Simulation summary

With DFT-PBE, we obtain for A15 PdV3 a net spin moment of 0.0 μB per atom.
With DFT-PBE, we obtain for AuBa2Ge2Ir [P2_1] a density ρ of 8.19 g/cm³, an energy relative to competing phases of -12 meV/atom, an atomisation energy per atom of 4.26 eV atom⁻¹ and a density of states at the Fermi energy of 0.25 per eV per atom.
With DFT-PBE, we obtain for monoclinic Lu2O3 a K0 of 154 GPa. As measured, Lu2O3 (Ia-3) has a bulk modulus of 161 GPa (powder, sonic resonance).
With DFT-r2SCAN, we obtain for D024 HfPt3 [P6_3/mmc] a density ρ of 19.71 g/cm³, an energy relative to competing phases of -148 meV/atom, an atomisation energy per atom of 7.00 eV atom⁻¹ and a density of states at the Fermi energy of 0.09 per eV per atom.
With DFT-r2SCAN, we obtain for EuH2Pd [P4/mmm] a formation energy from the elements of -0.6 eV atom⁻¹.
Calculations on double perovskite Ba2MoNiO6 with r2SCAN+U yield a volume per atom of 13 Å³ per atom. As measured, it has a volume of 13.03 Å³/atom (diffraction).
With DFT-r2SCAN, we obtain for I2K [Cmme] a net spin moment of 0.0 μB per atom.
With r2SCAN+rVV10, we obtain for Cs2NaBiCl6 [P-3m1] a density ρ of 3.79 g/cm³ and an atomisation energy per atom of 3.22 eV atom⁻¹.
With DFT-r2SCAN, we obtain for H4NiSr2 [C2/m] a net spin moment of 0.0 μB per atom.
Calculations on Li2CoOS [P4/mmm] with DFT-r2SCAN yield a density ρ of 3.58 g/cm³, an energy relative to competing phases of 95 meV/atom and an atomisation energy per atom of 4.07 eV atom⁻¹.
With DFT-r2SCAN, we obtain for CsF3Fe [C2/c] a formation energy from the elements of -2.6 eV atom⁻¹.
With r2SCAN+U, we obtain for Li6Mn7O16 [C2/m] a volume per atom of 10 Å³ per atom.